the bands' velocities (r2SCAN, with PBEsol's spin-orbit correction) gives ordered Ta₀.₅Nb₀.₅C (R3̄m, no. 166) a ħω_p (r2SCAN, incl. any SOC correction) of 7.24 eV.
Meep, on r2SCAN predicts that half-Heusler TiPtSn (F-43m) (gap: own, wavelength: 193, period: 100, width: 30, height: 150) has a WGP extinction ratio at 193 nm of 16.8 dB and a wire grid polarizer transmission (193 nm) of 34 %.
PBEsol, Reuss's bound at 300 K predicts that zincblende gallium arsenide (F4̄3m, no. 216) has a B_R (300 K, PBEsol) of 67.5 GPa. As measured, it has a bulk modulus of 76.9 GPa.
DFT-r2SCAN predicts that Al₂Si₄W₃ (C2, no. 5) has a square root of the Fermi-surface average of v_F² of 3.29 10⁵ m/s, a plasma frequency for light polarized along a of 2.08 eV, a plasma frequency ω_p along b of 2.37 eV and a c-axis plasma energy ħω_p of 3.68 eV.
DFT-r2SCAN gives GaNSr (P4/nmm, no. 129) a formation energy from the elements of -0.72 eV/atom.
r2SCAN+rVV10 predicts that AgGaTe₃Zn(010) (C222₁, no. 20) has a surface formation energy of 0.46 J m-2.
DFT-r2SCAN predicts that Ge₃In₃La₂ (Pmmm, no. 47) has a G-modulus of 31 GPa and a Young's modulus (Y) of 80 GPa.
DFT-r2SCAN predicts that BeZnSi2As4 (I-4) has a ρ of 4.43 g/cm3 and an E_hull (compound itself excluded from the hull) of 10 meV atom⁻¹.
r2SCAN+rVV10 gives X2-Sc2SiO5 (C2/c) a ρ of 3.54 g/cm3, an E_hull (compound itself excluded from the hull) of 16 meV atom⁻¹ and an E_coh of 7.04 eV/atom. When Sc2SiO5 (C2/c) is measured, the density is 3.49 g/cm³.
DFT-r2SCAN predicts that CaCu2Ga2 (I4/mmm) has a ρ of 5.78 g/cm3, an E_hull (compound itself excluded from the hull) of 28 meV atom⁻¹, an E_coh of 3.44 eV/atom and an electronic DOS g(E_F) of 0.45 per eV per atom.
DFT-r2SCAN predicts that tetragonal terbium phosphate has a volume of 12.1 A^3/atom. In the lab, TbPO4 (I41/amd) shows a volume of 12.19 Å³/atom (diffraction).
r2SCAN, with a whole hole predicts that AlCo₃O₆ (R3, no. 146) (element: O, hole: whole) has a first-inflection energy of the oxygen K absorption edge with a full 1s core hole of 530.6 eV, a position of the first O K-edge XANES peak (full core hole) of 531.04 eV, a X-ray absorption cross section at the first maximum of the oxygen K edge in the full-core-hole approximation of 1.300 Mb and a photon energy of the most intense O 1s NEXAFS resonance with a full core hole of 531.0 eV.
PBE0 gives PtAlO4 (I41md) a calculated smallest direct band-gap energy E_g,dir of 1.09 eV, a ρ of 8.12 g/cm3 and an E_hull (compound itself excluded from the hull) of 100 meV atom⁻¹.
r2SCAN+rVV10 gives Ba₄BiOSb (I4mm, no. 107) a ρ of 5.80 g/cm3, an E_hull (compound itself excluded from the hull) of -3 meV atom⁻¹ and an E_coh of 4.22 eV/atom.
an optimally tuned hybrid with spin-orbit coupling predicts that AgGaSe₄Sn (I4̄, no. 82) has a calculated band gap of 2.04 eV. Experiment gives AgGaSe4Sn (tetragonal) a band gap of 1.7 eV.
DFT-r2SCAN gives hexagonal tantalum diboride a volume of 9.1 A^3/atom. Measurements on TaB2 (P6/mmm) find a volume of 8.98 Å³/atom (diffraction).
r2SCAN+rVV10 gives Br₂ITl (R3̄m, no. 166) a net magnetic moment μ of 0.00 μ_B/atom.
r2SCAN+rVV10 predicts that Au₃Ni(103) (P4/mmm, no. 123) has a work function of 5.06 eV.
DFT-r2SCAN gives Sc₆Te₂Zn (P6̄2m, no. 189) a formation energy from the elements of -0.70 eV/atom.
DFT-r2SCAN gives ilmenite cadmium metastannate(0001) (R3̄, no. 148) a valence band maximum below the vacuum level of 6.43 eV.
DFT-r2SCAN gives Al₆MoZr(113) (P4/mmm, no. 123) a work function of 4.16 eV.
DFT-r2SCAN predicts that N₃OTi₈ (P2/m, no. 10) has a bulk modulus B_0 of 207 GPa.
r2SCAN's bands fitted to HSE06's (with spin-orbit coupling) predicts that AgInS₄Zn₂ (I4̄2m, no. 121) has a band-gap energy of the bands employed, from HSE06 with spin-orbit coupling (SOC) of 2.17 eV.
r2SCAN+DMFT at 600 K with a fixed double counting, paramagnetic, with an assumed rate for phonons gives Sr5Ti5O13 (P-1) (double counting: fixed, bands: r2scan, kelvin: 600) (remark: with mostly assumed scattering) a paramagnetic-state electrical resistivity at 600 K from dynamical mean-field theory of 239 μΩ-cm and a DMFT thermopower in the paramagnetic state at 600 K of -38.1 uV/K.
DFT-r2SCAN gives S₆Sc₃Tm₂ (C2/m, no. 12) a G-modulus of 58 GPa and a Young's modulus (Y) of 141 GPa.
HSE06 with spin-orbit coupling gives CrN₂ (chromium dinitride) (P6₃/mmc, no. 194) a minimum direct gap minus fundamental gap from HSE06 with spin-orbit coupling of 0.00 eV and a spin–orbit lowering of the HSE06 gap E_g of 0.06 eV.
HSE06 with spin-orbit coupling where it matters, averaged at 300 K, over all directions gives ZnGa4As4S (R3m) a HSE06 mean hole effective mass m_h* of 0.34 mₑ.
r2SCAN+rVV10 predicts that RuSb (Pnma, no. 62) has a calculated band gap of 0.00 eV. Experiment gives it a band gap of 0 eV (a metal, no gap).
DFT-r2SCAN gives zircon-type ZrSiO₄ a lattice thermal conductivity along the a axis at 600 K from the Boltzmann transport equation with r2SCAN of 9.58 W m⁻¹ K⁻¹, a BTE-calculated b-direction phonon thermal conductivity κ_ph at 600 K in r2SCAN of 9.58 W m⁻¹ K⁻¹, a c-axis phonon thermal conductivity κ_ph at T = 600 K (Boltzmann transport equation, r²SCAN meta-GGA) of 11.40 W m⁻¹ K⁻¹, a phonon mean free path at 50% cumulative lattice thermal conductivity at 600 K (BTE, r2SCAN) of 20.9 nm, a r2SCAN-BTE orientationally averaged lattice thermal conductivity at 600 K in the isotopically pure limit of 10.28 W m⁻¹ K⁻¹ and a 4-phonon to total scattering rate ratio for heat-carrying modes (phonon BTE, r2SCAN, 600 K) of 9.0 %.
DFT-r2SCAN gives MgZrO₃ (magnesium zirconate) (R3̄, no. 148) a calculated smallest direct band-gap energy E_g,dir of 5.12 eV.
HSEsol gives AgInTe₄Zn₂ (I4̄, no. 82) a calculated band gap of 1.31 eV.
DD-r2SCANH with spin-orbit coupling predicts that ZrSnO4 (P2/c) has a calculated band gap of 6.23 eV.